1. orthorhombic LiZr2NiIn (Cmmm): MACE-MPA-0 (machine-learned potential) bulk modulus 55 GPa
2. trigonal VTa2CN2 (P3m1): PET-MAD-S 1.6 (machine-learned potential) bulk modulus 282 GPa
3. trigonal In3NPAs (P3m1): PET-MAD-S 1.6 (machine-learned potential) bulk modulus 75 GPa
4. monoclinic YSc2Ga3N6 (C2/m): PET-OMAD-S (machine-learned potential) bulk modulus 166 GPa
5. rhombohedral MgPbN2 (R-3m): DFT-PBEsol bulk modulus 141 GPa
6. B2 CoFe: DFT-PBEsol bulk modulus 215 GPa [experiment: bulk modulus = 188 GPa (300 K)]
7. tetragonal InLiO (P4/mmm): MACE-MPA-0 (machine-learned potential) bulk modulus 72 GPa
8. orthorhombic ordered InP0.5As0.5 (Ima2): GFN1-xTB (tight binding) bulk modulus 60 GPa